| Formula | Symmetry | System | Theory | Result | experimental value |
|---|---|---|---|---|---|
| Mo3Cr | Pm-3n | - | LDA | density of states within about 0.2 eV of the Fermi level 0.655 states/eV per atom | - |
| Fe2AlB2 | Cmmm | - | rMS-RPBEl | density of states within about 0.2 eV of the Fermi level 0.220 states/eV per atom; spin polarisation near the Fermi level 17.97 %; largest spin moment on one atom 1.495 μB | ordered moment 1 μB (orthorhombic AlFe2B2 type, powder, for Fe, magnetometry) |
| intermetallic HfZrCuZn | P4mm | at the lattice parameters of HfZrPdZn | SCAN+rVV10 | density of states within about 0.2 eV of the Fermi level 1.070 states/eV per atom; mean Fermi velocity 2.129 10⁵ m/s | - |
| ordered Sn0.375Ge0.625 | P-4m2 | +1.5% (110) biaxial strain, out-of-plane dimension fixed | rSCAN | density of states within about 0.2 eV of the Fermi level 0.038 states/eV per atom | - |